In experiments on unstrained CdSe (hexagonal, P63mc), the band gap is 1.7 eV.
Q: What does B1WC give for wurtzite CdSe (+2% biaxial strain in the (10-10) plane)?
A: The calculated Eg^dir is 1.300 eV.

Task: estimate the DFT-PBEsol result for PtPdRb4H4 in Cmmm, No. 65 (on the lattice of Cs4PdPtH4).
Answer: calculated Eg^dir 1.018 eV

Task: estimate the PBEsol+D3(BJ) result for beta-Ge3N4.
Answer: calculated Eg^dir 2.092 eV

Task: estimate the WC result for Sr2CN2O in R-3m, No. 166.
Answer: calculated Eg^dir 3.693 eV

Q: What does DFT-HSE06 give for thortveitite-type Zn2P2O7?
A: The calculated Eg^dir is 6.456 eV.

Task: estimate the r2SCANh result for AgYS2 in P3m1, No. 156.
Answer: calculated Eg^dir 3.358 eV

Task: estimate the r2SCAN+D3(BJ) result for ZnAsS3 in C2/m, No. 12.
Answer: calculated Eg^dir 1.986 eV

Measurements on ZnO (wurtzite, P63mc) find a band gap of 3.37 eV.
Q: What does WC give for B1 ZnO?
A: The calculated Eg^dir is 2.245 eV.

Task: estimate the TM result for K2MgSiS4 in I-42m.
Answer: calculated Eg^dir 3.913 eV

Task: estimate the DD-RSH-CAM result for K2RbYI6 in R3.
Answer: calculated Eg^dir 6.338 eV

Task: estimate the DFT-PBEsol result for ordered Sr3Si0.5Ge0.5O in Imm2, No. 44 (at 0.5 GPa) (remark: doubtful: the gap is so narrow that the bands may be crossed or inverted).
Answer: calculated Eg^dir 0.058 eV

Q: What does MN15-L give for cubic Ca2Ge (-1.5% biaxial strain in the (001) plane)?
A: The calculated Eg^dir is 0.532 eV.

Task: estimate the BEEF-vdW result for SnSi5 in I-4m2, No. 119.
Answer: calculated Eg^dir 0.457 eV

In experiments on unstrained BiCsS2 (β, CsSbS2 type, P21/c), the band gap is 1.43 eV.
Task: estimate the GW (G0W0 from HSE06) result for BiCsS2 in R3m, No. 160 (on the lattice of TlBiS2).
Answer: calculated Eg^dir 2.326 eV

Q: What does WC give for WBaSe4 in I4_1/amd, No. 141 (-1% biaxial strain in the (001) plane)?
A: The calculated Eg^dir is 0.934 eV.

When unstrained ZnGeAs2 (chalcopyrite, I-42d) is measured, the band gap is 1.15 eV (at Γ).
Q: What does LC-ωPBE give for chalcopyrite ZnGeAs2 in I-42d, No. 122 (+2.4% biaxial strain in the (110) plane)?
A: The calculated Eg^dir is 5.325 eV, the E_strain is 14.32 meV/atom and the mean in-plane stress (negative in compression) is 4.342 GPa.

Q: What does revM06 give for Tl2LaCsI6 in R3, No. 146 (remark: doubtful: it relaxed to a cell whose proportions differ from the given one's by over 8%)?
A: The calculated Eg^dir is 5.658 eV.

Q: What does r2SCAN50 give for ordered AgIn0.5Al0.5SSe in P1, No. 1?
A: The calculated Eg^dir is 4.605 eV.

Task: estimate the DFT-PBEsol result for OsSi4P4 in P1, No. 1.
Answer: calculated Eg^dir 1.736 eV

Q: What does PBE0 give for GaAlIn4P2As4 in Cm, No. 8 (+1.5% biaxial strain in the (001) plane, other dimensions held) (remark: doubtful: the k-mesh, or the interpolation on it, may be too coarse)?
A: The calculated Eg^dir is 1.294 eV.

In experiments on unstrained Lu4Ba3O9 (R3), the band gap is 5.64 eV (powder, diffuse reflectance).
Task: estimate the r2SCAN+SOC result for Lu4Ba3O9 in R3, No. 146 (+2.4% biaxial strain in the (10-10) plane, other dimensions held).
Answer: calculated Eg^dir 3.697 eV

Q: What does vdW-DF2 give for WNa2O2F4 in C2/m, No. 12?
A: The calculated Eg^dir is 2.280 eV.

Q: What does DFT (LDA) give for Mg2CdZnTe4 in Pmm2 (+1.12% shear strain between [010] and [100])?
A: The calculated Eg^dir is 1.444 eV.

Q: What does PBE0 give for Cu2GeO3 in Cc, No. 9?
A: The calculated Eg^dir is 2.415 eV.

Q: What does DFT-HSE06 give for CdGePAs in I2_12_12_1, No. 24?
A: The calculated Eg^dir is 1.059 eV.

Q: What does r2SCAN0 give for TlRbCs2Cl4 in I4/mmm, No. 139 (+2% uniaxial strain along [001])?
A: The calculated Eg^dir is 5.974 eV, the E_strain is 1.400 meV/atom and the applied uniaxial stress (σ > 0 for tension) is 0.636 GPa.

Task: estimate the DFT-r2SCAN result for SrSO4 in I4_1/amd, No. 141.
Answer: calculated Eg^dir 6.469 eV

Q: What does LC-ωPBE give for Zn3HgW2O8 in P1 (-2.4% uniaxial strain along [001])?
A: The calculated Eg^dir is 6.302 eV.

Task: estimate the DFT-HSE06 result for ordered Cd0.625Hg0.375S in P3m1, No. 156 (-2% biaxial strain in the (0001) plane).
Answer: calculated Eg^dir 1.207 eV, E_strain 6.402 meV/atom and mean in-plane stress (negative in compression) -2.008 GPa

Q: What does DFT-HSE06 give for ordered Mg0.5Zn0.5Te in I-42d, No. 122 (-0.5% biaxial strain in the (110) plane)?
A: The calculated Eg^dir is 2.711 eV, the E_strain is 0.358 meV/atom and the mean in-plane stress (negative in compression) is -0.366 GPa.

Q: What does rVV10 give for ZrTeSe4 in C2/m, No. 12?
A: The calculated Eg^dir is 0.451 eV.

Task: estimate the DFT-HSE06 result for InMgBr2Cl in P4/mmm, No. 123 (+3% uniaxial strain along [110], other dimensions held).
Answer: calculated Eg^dir 3.590 eV, E_strain 3.531 meV/atom and applied uniaxial stress (σ > 0 for tension) 1.298 GPa